First-principles data

At the PBEsol+U level, CdZnGeO4 (space group Pmc21) shows a calculated electronic band gap of 0.00 eV.

At the DFT-r2SCAN level, tetragonal LaAgAl6 (space group #123) (using the SrAgAl6 cell parameters) shows a ⟨d_NN⟩ of 2.718 Å and a ⟨d⟩ from the La site to its 16 NNs of 3.466 Å.

According to DFT-PBEsol, rhombohedral Na2ScInCl6 (space group #146) has an average volume per atom of 26.6 Å³/atom.

At the TASK level, orthorhombic MgGa2SnN4 (space group #25) (remark: doubtful) shows a directionally averaged hole effective mass (harmonic mean) of 1.218 m_0.

Experimentally, unstrained ZnGeP2 (I-42d) has a band gap of 2.05 eV (experimental pseudodirect gap quoted from Landolt-Börnstein). At the DFT-HSE06 level, chalcopyrite ZnGeP2 (space group I-42d) (-1% biaxial strain in the (001) plane) shows a calculated electronic band gap of 1.89 eV.

At the DFT-HSE06 level, monoclinic SrAsH (space group #11) shows a smallest first-neighbour distance of strontium of 2.736 Å and a maximum first-shell bond length around strontium of 2.758 Å.

According to DFT-HSE06, cubic TiV2Ir (space group #216) has an average DOS within approximately ±0.2 eV of the Fermi level of 0.666 states/eV per atom and an average band velocity magnitude at E_F of 4.256 10⁵ m/s.

According to DFT-PBEsol, CuAu-ordered GaAlN2 (space group #115) has a calculated lowest direct band-gap energy E_dir of 2.799 eV.

According to DFT-r2SCAN, monoclinic Pd10ZnAg (space group #12) has a minimum optical phonon frequency ω_min at the Γ point (imaginary modes negative) of 86.85 cm⁻¹.

At the MACE-MPA-0+D3(BJ) (machine-learned potential) level, Te2Se (space group R3m) (-1% biaxial strain in the (0001) plane) shows a strain energy per atom of 1.166 meV/atom and an average in-plane stress (σ_xx + σ_yy)/2 (tensile > 0) of -0.648 GPa.

According to PET-OMAD-S (machine-learned potential), tetragonal ZrInZn2 (space group #123) has an average volume per atom of 17.7 Å³/atom.

According to EAM (force field), Mg2PtCu (space group Fm-3m) has an incompressibility of 107 GPa.

At the AM05 level, trigonal MgHgS2 (space group #156) (+1.5% [1-100] uniaxial strain) shows a calculated electronic band gap of 0.50 eV.

At the DFT-r2SCAN level, tetragonal TaPt8 (space group #139) (-0.8% [100] uniaxial strain) shows an average volume per atom of 15.4 Å³/atom.

At the HSE06+D3(BJ) level, MgVI4 (space group R-3m) (+3.6% uniaxial strain along [11-20]) (remark: doubtful: the k-points may have missed a band edge, or a crossing of bands) shows a calculated electronic band gap of 3.48 eV.

According to DFT-HSE06, monoclinic SrCa3Cd2O6 (space group #5) has a calculated electronic band gap of 3.44 eV.

According to DFT-PBEsol, monoclinic ZnGa2Te2Se2 (space group #5) (remark: doubtful) has an ε_s of 12.6.

According to DFT-PBEsol, In4Al2NSbAs4 (space group Pm) (+1.5% uniaxial strain along [100], other dimensions held) has a minimum optical phonon frequency ω_min at the Γ point (imaginary modes negative) of 34.49 cm⁻¹.

At the PET-MAD-S 1.6 (machine-learned potential) level, hexagonal InPbSb (space group #186) shows a minimum optical phonon frequency ω_min at the Γ point (imaginary modes negative) of 31.41 cm⁻¹.

At the DFT-PBEsol level, rock-salt ScSe ((001)-plane biaxial strain: -2%) shows a minimum optical phonon frequency ω_min at the Γ point (imaginary modes negative) of 235.4 cm⁻¹.

At the PET-OMAD-S (machine-learned potential) level, tetragonal Cd5STe4 (space group #119) shows a formation energy of -0.41 eV per atom.

According to DFT-HSE06, orthorhombic Al3GaSb2Bi2 (space group #42) (-3% [010] uniaxial strain) has a maximum first-shell bond length around aluminum of 2.730 Å and an average lateral strain of 0.708 %.

According to optPBE-vdW, monoclinic Ga2Al3Se8 (space group #12) has an average DOS within approximately ±0.4 eV of the Fermi level of 0.305 states/eV per atom.

At the DFT (LDA) level, orthorhombic Pb4SSe2Te (space group #65) shows a formation energy of -0.57 eV per atom.

At the DFT-r2SCAN level, orthorhombic Y2Mn2CoCuGe4 (space group #21) (remark: doubtful) shows a spin polarization near E_F of -2.31 %.

At the DFT-r2SCAN level, orthorhombic TiRh2Si (space group #69) shows a lattice parameter along the a axis of 5.563 Å, a length of lattice vector b of 5.564 Å, a length of lattice vector c of 7.027 Å, a mass per unit volume of 8.606 g cm⁻³, a ⟨d_NN⟩ of 2.637 Å and an average distance d_avg from Si to the 12 nearest atoms of 2.685 Å.

At the rVV10 level, tetragonal IrGe2 (space group #140) (remark: doubtful: it includes the strain energy of another functional's geometry) shows an energy per atom referenced to the Fm-3m structure of 77.89 meV/atom.

Experimentally, Zn2GeO4 (R-3) has a volume of 13.41 Å³/atom (diffraction). According to DFT-r2SCAN, Zn2GeO4 (space group I-42m) has an average volume per atom of 13.1 Å³/atom.

At the rVV10 level, orthorhombic CrIrTe (space group #63) (remark: without LO-TO splitting) shows an ω_max(Γ) of 323 cm⁻¹.

According to r2SCAN+D3(BJ), orthorhombic BeHg3S2Se2 (space group #42) has a directionally averaged hole effective mass (harmonic mean) of 0.147 m_0 and an enthalpy of mixing ΔH_mix from the P-4m2 end members Be2SSe and Hg2SSe of 18.65 meV/atom.

At the r2SCAN+D3(BJ) level, monoclinic YClBr2 (space group #12) shows a directionally averaged hole effective mass (harmonic mean) of 1.486 m_0.

According to HISS, orthorhombic CaCuIn2 (space group #63) (P = 1 GPa) has a calculated electronic band gap of 0.00 eV.